crystal, symmetry, system, theory, remark, result, experimental value
Ba5As2OSe, P4/mmm, -, MACE-MPA-0 (machine-learned potential), -, shear modulus (Hill average) 20.34 GPa; Young's modulus (Hill average) 51.58 GPa; elastic constant C11 75.98 GPa; elastic constant C12 15.80 GPa; elastic constant C13 19.39 GPa; elastic constant C33 72.20 GPa, -
HfRuGe, P-6m2, -, r²SCAN, -, energy of formation -0.58 eV/atom, -
tetragonal AgZn2GaTe4, I-42m, -, N12, -, hole mass (harmonic mean over directions) 0.176 m_e, -
RhB, P63/mmc, -, MACE-MPA-0 (machine-learned potential), -, volume 10.2 Å³/atom, -
BaCaNH, P63mc, +1.2% uniaxial strain along [0001], HSE, -, mean electron mass 2.40 m_e, -
AgScSe2, P3m1, -, HSE, -, volume 24.0 Å³/atom, -
LaLuP2, R-3m, -, r²SCAN, -, volume 24.4 Å³/atom, -
MgVF6, C2/m, -, HSE, -, largest spin moment on one atom 0.822 μB, -
orthorhombic TlNa2Bi, Pmmn, -, SG4, -, elastic Debye temperature 171.6 K, -
tetragonal Ta5Ga3, I4/mcm, biaxially strained by +1.6% in the (110) plane, r²SCAN, doubtful, energy relative to the unstrained cell 9.628 meV/atom, -
TaW5, C2/m, -, r2SCAN+D3(BJ)+SOC, -, density of states within about 0.2 eV of the Fermi level 0.327 states/eV per atom, -
monoclinic La2YCu3O6, C2/m, biaxially strained by +1.5% in the (001) plane, r²SCAN, doubtful, hole mass (harmonic mean over directions) 1.935 m_e, -
monoclinic ordered ZnS0.5Se0.5, Cm, uniaxially strained by +0.5% along [100], GGA-PBEsol, -, mean electron mass 0.13 m_e, -
rhombohedral Mg2AlBiO6, R3, biaxially strained by -0.8% in the (0001) plane, r²SCAN, doubtful, hole mass (harmonic mean over directions) 2.238 m_e, -
orthorhombic WRu2Pt, Amm2, -, HSE, -, calculated band gap 0.00 eV, -
rhombohedral KBe2BO3F2, R-3c, -, HSE03, -, calculated band gap 7.89 eV, KBe2BO3F2 (R32): optical gap 8.45 eV (UV absorption edge)
CoPt4, I4/mmm, -, vdW-DF-cx, -, density of states within about 0.2 eV of the Fermi level 1.373 states/eV per atom; spin polarisation near the Fermi level -7.10 %; largest spin moment on one atom 1.850 μB, -
CuAg5, Cmmm, -, optB88-vdW, doubtful: it includes the strain energy of another functional's geometry, energy of formation 0.06 eV/atom, -
ScWN3, C2/m, on the lattice of YWN3, GGA-PBEsol, -, hole mass (harmonic mean over directions) 1.107 m_e, -
tetragonal CaCu4As2, P4_2/mnm, in the CaCu4P2 lattice, GGA-PBEsol, -, density of states within about 0.4 eV of the Fermi level 0.223 states/eV per atom, -
BiSbTe3, Cc, -, revTPSS, -, volume 33.1 Å³/atom, -
Sr3Cr2O8, R-3m, -, GGA-PBEsol, "doubtful: the average over energy may be far from the value at the Fermi level itself, and can even change the other way", density of states within about 0.4 eV of the Fermi level 0.382 states/eV per atom, -
rhombohedral Mg2CdHg4Te7, R3m, -, HSE, -, energy of formation -0.53 eV/atom, -
Ga3Al2P4As, R3m, -, MS1, -, hole mass (harmonic mean over directions) 0.261 m_e, -